We ran DFT (r2SCAN) on Hg2Cd6S7Se (P3m1) and found that its enthalpy of formation is -0.64 eV atom⁻¹.
We ran revTPSS on Cu2GaAlS4 (I-4) (remark: doubtful: it includes the strain energy of another functional's geometry) and found that its enthalpy of formation is -0.63 eV atom⁻¹.
We ran DFT (PBEsol) on Cr2MoNb2N5 (chromium molybdenum niobium nitride) (P1) and found that its enthalpy of formation is -0.75 eV atom⁻¹.
We ran DFT (r2SCAN) on Sr3Al intermetallic (P4/mmm) and found that its enthalpy of formation is -0.06 eV atom⁻¹.
We ran vdW-DF-C09 on Li2GeTe3 (Imm2) and found that its enthalpy of formation is -0.45 eV atom⁻¹.
We ran hybrid DFT (HSE06) on RhSbTe (Pmn2_1) (remark: doubtful: it includes the strain energy of another functional's geometry) and found that its enthalpy of formation is -0.72 eV atom⁻¹.
When Hg2Ge2PAs3 (C2) is calculated with DFT (PBEsol), the enthalpy of formation is 0.04 eV atom⁻¹.
When AgAlO2 (silver aluminum oxide) (I-42d) is calculated with N12, the enthalpy of formation is -1.88 eV atom⁻¹.
When MgMn2Hg2Te5 (magnesium manganese mercury telluride) (Cm) is calculated with WC (remark: doubtful: it includes the strain energy of another functional's geometry), the enthalpy of formation is -0.18 eV atom⁻¹.
When AsSb2Te4 (R-3m) is calculated with rVV10, the enthalpy of formation is -0.02 eV atom⁻¹.
When Ga4SeS3 (Cmmm) is calculated with DFT (PBEsol), the enthalpy of formation is -0.47 eV atom⁻¹.
We ran DFT (PBEsol) on Au5Ag intermetallic (P-62m) and found that its enthalpy of formation is -0.02 eV atom⁻¹.
When Cs2TeCl4I2 (I4/m) is calculated with DFT (r2SCAN), the enthalpy of formation is -1.37 eV atom⁻¹.
We ran rev-vdW-DF2 on VMo2TaS8 (vanadium molybdenum tantalum sulfide) (P3m1) and found that its enthalpy of formation is -1.07 eV atom⁻¹.
We ran DFT (r2SCAN) on Pb2SnCd2Se5 (lead tin cadmium selenide) (I4mm) and found that its enthalpy of formation is -0.58 eV atom⁻¹.
We ran DFT (r2SCAN) on Ge2Pb7C3 (Cm) and found that its enthalpy of formation is 0.71 eV atom⁻¹.
We ran DFT (r2SCAN) on Mn2MoN (P-6m2) and found that its enthalpy of formation is -0.01 eV atom⁻¹.
We ran rev-vdW-DF2 on SnAsSe (Pnna) and found that its enthalpy of formation is -0.17 eV atom⁻¹.
Measurements on Ag3Sn (Pmmn) find a formation enthalpy of -18.8 kJ/mol (extrapolated from measurements at 327 to 427 K, at 298 K, by electromotive force measurements). When epsilon-Ag3Sn (Pmmn) is calculated with optB88-vdW, the enthalpy of formation is 0.01 eV atom⁻¹.
When GaAlN2 (gallium aluminum nitride) (Cm) is calculated with DFT (PBEsol), the enthalpy of formation is -1.07 eV atom⁻¹.
We ran vdW-DF-C09 on VCdI4 (C2/m) and found that its enthalpy of formation is -0.93 eV atom⁻¹.
When TiSe5 (titanium selenide) (Cmcm) is calculated with r2SCAN+D3(BJ), the enthalpy of formation is -0.64 eV atom⁻¹.
When PbCd2ZnSe4 (lead cadmium zinc selenide) (P1) is calculated with hybrid DFT (HSE06), the enthalpy of formation is -0.66 eV atom⁻¹.
When USbTe (I4/mmm) is calculated with DFT (PBEsol), the enthalpy of formation is -0.43 eV atom⁻¹.
We ran MS1 on Ga2Al4Sb5P (P3m1) and found that its enthalpy of formation is -0.22 eV atom⁻¹.
When Cs2SiCl5Br (I4mm) is calculated with DFT (PBEsol), the enthalpy of formation is -1.61 eV atom⁻¹.
We ran PET-MAD-S 1.6 (machine-learned potential) on In2AlSe4 (indium aluminum selenide) (I-4) and found that its enthalpy of formation is -0.69 eV atom⁻¹.
We ran hybrid DFT (HSE06) on Hf3IrPdIn3 (P-6) (remark: doubtful: it includes the strain energy of another functional's geometry) and found that its enthalpy of formation is -0.67 eV atom⁻¹.
When PtAuBi2 intermetallic (P-3m1) is calculated with WC, the enthalpy of formation is -0.20 eV atom⁻¹.
When LaPt2Ni intermetallic (P4/mmm) is calculated with DFT (PBEsol), the enthalpy of formation is -0.60 eV atom⁻¹.
We ran vdW-DF2 on Lu2GeTe (I-42d) (remark: doubtful: it includes the strain energy of another functional's geometry) and found that its enthalpy of formation is -0.65 eV atom⁻¹.
When MgBeZn2O4 (magnesium beryllium zinc oxide) (I-42m) is calculated with DFT (r2SCAN), the enthalpy of formation is -2.27 eV atom⁻¹.